Computed values

According to DFT (r2SCAN), LaCoGeN (space group P4/nmm) has a rigidity modulus of 73 GPa and a Young modulus of 187 GPa. At the DFT (r2SCAN) level, Fe2Co5Sn (space group Pbam) shows a rigidity modulus of 43 GPa and a Young modulus of 120 GPa. According to DFT (r2SCAN), PbGeS2 (space group P2_1/c) has a rigidity modulus of 15 GPa and a Young modulus of 38 GPa. According to DFT (r2SCAN), Ta3NbW (space group C2/m) has a rigidity modulus of 63 GPa and a Young modulus of 173 GPa. At the DFT (r2SCAN) level, PrRh2P2 (space group P4/nmm) shows a rigidity modulus of 74 GPa and a Young modulus of 193 GPa. According to DFT (r2SCAN), Li2La2Co15 (space group R-3m) has a rigidity modulus of 37 GPa and a Young modulus of 102 GPa. At the r²SCAN+U level, Ca3HgFe12Ti16O48 (space group R3) shows a rigidity modulus of 100 GPa and a Young modulus of 258 GPa. According to DFT (r2SCAN), ScTi16Fe15 (space group Fm-3m) has a rigidity modulus of 63 GPa and a Young modulus of 157 GPa. At the DFT (r2SCAN) level, tetragonal Mn2B (space group I4/mcm) shows a rigidity modulus of 175 GPa and a Young modulus of 414 GPa. According to DFT-PBEsol, YbAgGe (space group P-62m) has a rigidity modulus of 38 GPa and a Young modulus of 98 GPa. At the r²SCAN+rVV10 level, Dy2O2(SO4) (space group C2/c) shows a rigidity modulus of 58 GPa and a Young modulus of 154 GPa. According to DFT (r2SCAN), Ba6La2In4O15 (space group Cc) has a rigidity modulus of 32 GPa and a Young modulus of 84 GPa. According to DFT (r2SCAN), Sc11Ga20MoO48 (space group F222) has a rigidity modulus of 86 GPa and a Young modulus of 222 GPa. According to r²SCAN+rVV10, Rb2CrF8 (space group Pnma) has a rigidity modulus of 11 GPa and a Young modulus of 29 GPa. According to DFT (r2SCAN), Sc2TiN3 (space group Immm) has a rigidity modulus of 186 GPa and a Young modulus of 443 GPa. According to r²SCAN+rVV10, Bi2NiO6 (space group P321) has a rigidity modulus of 54 GPa and a Young modulus of 144 GPa. At the r²SCAN+rVV10 level, SrYPd2 (space group P4/mmm) shows a rigidity modulus of 27 GPa and a Young modulus of 72 GPa. At the DFT-PBEsol level, WC-type NbN (space group P-6m2) shows a rigidity modulus of 227 GPa and a Young modulus of 556 GPa. Experimentally, NbN (hexagonal epsilon-NbN, P63/mmc) has a shear modulus of 200.5 GPa (ceramic, 300 K, ultrasonic interferometry). Experimentally, NbN (ε, hexagonal, P63/mmc) has a Young's modulus of 483.4 GPa. According to DFT (r2SCAN), Zr6Ti4Al3Sb3 (space group P-62m) has a rigidity modulus of 67 GPa and a Young modulus of 169 GPa. At the DFT (r2SCAN) level, Fe4Co (space group I4/m) shows a rigidity modulus of 86 GPa and a Young modulus of 223 GPa. At the r²SCAN+rVV10 level, Cu2HgSnTe4 (space group I-42m) shows a rigidity modulus of 20 GPa and a Young modulus of 54 GPa. At the DFT (r2SCAN) level, CsSnSe3 (space group P-1) shows a rigidity modulus of 7 GPa and a Young modulus of 18 GPa. According to DFT (r2SCAN), Dy5SiS5 (space group C2/m) has a rigidity modulus of 51 GPa and a Young modulus of 125 GPa. According to r²SCAN+rVV10, LiMgVO4 (space group Cmcm) has a rigidity modulus of 62 GPa and a Young modulus of 156 GPa. According to DFT (r2SCAN), rock-salt GaN (space group Fm-3m) has a rigidity modulus of 163 GPa and a Young modulus of 400 GPa. Experiment gives GaN (P63mc) a Young's modulus of 290 GPa. Experiment gives GaN (wurtzite, P63mc) a shear modulus of 121 GPa (single crystal, indentation). According to DFT (r2SCAN), BaRh5As3 (space group Cmcm) has a rigidity modulus of 58 GPa and a Young modulus of 155 GPa. According to DFT (r2SCAN), Ga10Ge2O19 (space group P1) has a rigidity modulus of 49 GPa and a Young modulus of 127 GPa. At the DFT (r2SCAN) level, MnFeB (space group C2/m) shows a rigidity modulus of 135 GPa and a Young modulus of 325 GPa. At the DFT (r2SCAN) level, BaAuTl3 (space group I4mm) shows a rigidity modulus of 12 GPa and a Young modulus of 33 GPa. At the r²SCAN+rVV10 level, AgC2N3 (space group P3_121) shows a rigidity modulus of 5 GPa and a Young modulus of 15 GPa. At the r²SCAN+rVV10 level, Hf3Si (space group P4_2/n) shows a rigidity modulus of 74 GPa and a Young modulus of 189 GPa. According to r²SCAN+rVV10, PdTe (space group R-3m) has a rigidity modulus of 17 GPa and a Young modulus of 46 GPa.